First-principles data

crystal; symmetry; system; experimental value; functional; remark; result
Fe2CoPt2Ni3 intermetallic; Pmmm; ε = -2.25% along [100], all other strain components zero; -; DFT (PBEsol); -; "electronic density of states near the Fermi level (within about 0.2 eV) 0.690 states/eV per atom; spin polarization ratio near the Fermi energy -41.50 %; maximum local spin moment 2.885 μ_B; ΔE vs. the undeformed cell 6.779 meV/atom; uniaxial normal stress (compression negative) -7.745 GPa"
Nb2SSi; P63/mmc; -; -; MS2; -; average volume per atom 16.1 Å^3/atom
Zr2Br5Cl; Amm2; -; -; r2SCAN meta-GGA; doubtful: it includes the strain energy of another functional's geometry; formation energy from the elements -1.80 eV atom⁻¹
MnZnF4; Pnc2; -; -; r2SCANh; not the ground state; maximum local spin moment 4.441 μ_B
Tl2NbO3F; I4mm; uniaxial strain ∥ [100]: -0.5%; -; HSE06 hybrid DFT; -; calculated bandgap 2.90 eV
Pd4Ni3Ga intermetallic; I4/mmm; -; -; DFT (PBEsol); doubtful; "magnetocrystalline anisotropy energy (MAE, easy axis positive) 0.003 meV/atom; uniaxial magnetocrystalline anisotropy constant K_u (positive for easy axis) 0.031 MJ/m³"
K3MnCl5; I4/mcm; spins alternating (101) planes; -; HSE06 hybrid DFT; doubtful: it includes the strain energy of another functional's geometry; energy relative to the FM-initialized state -0.99 meV per Mn atom
Ba2AgCd4Al3; P-4m2; -; -; HSEsol; -; electronic density of states near the Fermi level (within about 0.2 eV) 0.385 states/eV per atom
potassium yttrium indium chloride (KYIn2Cl6); R3; under +4.5% shear between [1-100] and [0001]; -; DD-RSH-CAM; -; calculated E_g (direct) 5.901 eV
HfZrSi2C4; P3m1; (0001) plane strained biaxially by +3%; -; HSE06 hybrid DFT; -; calculated bandgap 1.75 eV
delafossite silver aluminum oxide; R-3m; uniaxial strain ∥ [11-20]: +1.5%; -; DFT (PBEsol); -; "median energy of optical transitions 4.844 eV; ΔE vs. the undeformed cell 1.890 meV/atom; uniaxial normal stress (compression negative) 3.878 GPa"
Ni5Cu3 intermetallic; Cmmm; -; -; PBEsol+DMFT; -; calculated bandgap 0.00 eV
C20H12N4S4; C2/c; -; -; r2SCAN+D3(BJ); -; compression modulus 13 GPa
Nb4Ga3; P6/mmm; -; -; mBEEF; -; calculated bandgap 0.00 eV
Co3Ni; P-6m2; at 4 GPa; -; DFT (PBEsol); -; net magnetization 1.35 μ_B/atom
NpFe2Si2; I4/mmm; +1.5% biaxial strain in the (001) plane; -; DFT (PBEsol); -; average volume per atom 14.4 Å^3/atom
Ti3Ru; Fm-3m; -; -; BEEF-vdW; -; average volume per atom 15.8 Å^3/atom
hafnium vanadium niobium nitride (HfVNb2N2); Amm2; -; -; HSE06 hybrid DFT; -; electronic density of states near the Fermi level (within about 0.2 eV) 0.488 states/eV per atom
NiCu2 intermetallic; Cmcm; -; -; DFT-LDA; -; electronic density of states near the Fermi level (within about 0.2 eV) 0.474 states/eV per atom
indium tungsten nitride (InWN3); Pmc21; (001) in-plane biaxial strain of +3%, no out-of-plane cell relaxation; -; DFT (PBEsol); -; "energy at which optical absorption first reaches 10 per micrometre 1.741 eV; reflectance at 589 nm 44.29 %; real refractive index (589 nm) 4.586; 589 nm extinction coefficient 1.313; real refractive index (193 nm) 1.968; 193 nm extinction coefficient 1.962"
La2CoSiGe; Cm; -0.8% uniaxial strain along [100]; -; PET-OMat-S (machine-learned potential); -; average volume per atom 22.7 Å^3/atom
Cd4Sn2STe5; P3m1; -; -; DFT (PBEsol); -; formation energy from the elements -0.31 eV atom⁻¹
strontium lanthanum tantalum oxide (Sr2LaTaO6); R-3; -; -; r2SCAN meta-GGA; -; calculated E_g (direct) 4.460 eV
As2SeTe2; R-3m; in the Sc2SeTe2 lattice; -; r2SCAN+rVV10; -; "average nearest-neighbour interatomic distance 2.817 Å; mean bond length between the As site and its 6 nearest neighbours 2.828 Å"
MnNiSe2O8; P-3m1; -; -; DFT (PBEsol); "not the ground state; without LO-TO splitting"; highest Γ-point phonon frequency 934 1/cm
MgSc2SiO6; P-6m2; -; -; r2SCAN meta-GGA; -; hole effective mass (harmonic mean over directions) 2.048 m_0
SC16 gallium(III) arsenide; -; uniaxial strain ∥ [110]: +1%; unstrained GaAs (F-43m): volume 22.59 Å³/atom (diffraction); GFN1-xTB (tight binding); -; average volume per atom 22.2 Å^3/atom
IrZn2Cu4 intermetallic; R3m; -; -; DFT (PBEsol); -; electronic density of states near the Fermi level (within about 0.2 eV) 0.435 states/eV per atom
VRhCoPd intermetallic; Pmmm; -; -; DFT-LDA; -; "electronic density of states near the Fermi level (within about 0.2 eV) 0.760 states/eV per atom; average v_F 2.848 10⁵ m/s; spin polarization ratio near the Fermi energy -21.08 %; maximum local spin moment 0.727 μ_B; magnetocrystalline anisotropy energy (MAE, easy axis positive) 0.008 meV/atom; uniaxial magnetocrystalline anisotropy constant K_u (positive for easy axis) 0.101 MJ/m³"
magnesium lutetium hafnium oxide (MgLu2HfO6); R3; -; -; vdW-DF-cx; -; calculated E_g (direct) 4.617 eV
C4H10F4GeS2; P21/c; -; -; rVV10; -; calculated E_g (direct) 3.971 eV
Al4S4SeTe; C2/m; -; -; HSE06 hybrid DFT; -; calculated bandgap 1.27 eV